Computed values

Al2GaN3 (space group P3m1) by HSE03 → theoretical maximum bandgap in the neighbourhood of the Fermi energy 4.410 eV, theoretical ε(lowest unoccupied) − ε(highest occupied) 4.410 eV [experiment: Al2GaN3 (alloy, P63mc): band gap = 4.87 eV (film, optical transmittance and reflectance)]
GaInN2(010) surface (space group Cm), d_slab = 8.4 Å by HSE06@PBE → conduction band minimum below the vacuum level 4.5 eV
Ge3Si5 (space group Pm) by MACE-MPA-0 (machine-learned potential) → modulus of rigidity (Hill average) 44.84 GPa, Young's modulus (Voigt–Reuss–Hill average) 113.2 GPa
Cl3Zr (space group P6_3/mcm), point defect P(Cl), substituted fraction x = 1/18 by r2SCAN+D3(BJ) (remark: doubtful) → density of states within about 0.4 eV of the Fermi energy 0.072 states/eV per atom